Simulation summary

When TlCu3Se2 (C2/m) is calculated with optB88-vdW, the calculated band gap is 0.2 eV.
When CaAg2GeS4 (I-42m) (-1.5% uniaxial strain along [001], other dimensions held) is calculated with HSE06, the calculated smallest direct gap is 1.739 eV, the energy relative to the unstrained cell is 1.194 meV/atom and the uniaxial stress, positive in tension is -1.076 GPa.
We ran Stillinger-Weber (force field) on Cd5SSeTe3 (R3m) (R3m atomic arrangement with 29% mixed pairs) and found that its volume is 31 Å³/atom.
When Sn2H4O2SSe (Pc) is calculated with rVV10, the formation energy is -0.2 eV/atom.
When RbCuMgS2 (Cmme) is calculated with PBEsol (remark: without LO-TO splitting), the highest zone-center phonon frequency is 409 cm-1.
When Nb2Mo5Co (Pmmm) is calculated with HSE06, the formation energy is -0.1 eV/atom.
When Ge3PbC6 (R3m) is calculated with revTPSS (remark: doubtful: it includes the strain energy of another functional's geometry), the formation energy is 0.8 eV/atom.
When Cu3SrGe4O12 (Im-3) is calculated with AM05, the net magnetic moment is 0.1 μB/atom.
We ran LDA on PS (P-3m1) (remark: doubtful: it relaxed to a cell whose proportions differ from the given one's by over 8%) and found that its volume is 17 Å³/atom. In the lab, PS (C2/c) shows a volume of 23.57 Å³/atom (diffraction).
We ran WC on Cu8CoTi7 (Pmm2) (-3% uniaxial deformation along [001]) and found that its density of states within about 0.4 eV of the Fermi level is 0.703 states/eV per atom.
When TaPt3Se8 (C2/m) (at 8 GPa) is calculated with r2SCAN+D3(BJ), the volume is 19 Å³/atom.
We ran RPA@r2SCAN on Cd2GeO4 (I4/mmm) and found that its formation energy is -1.4 eV/atom.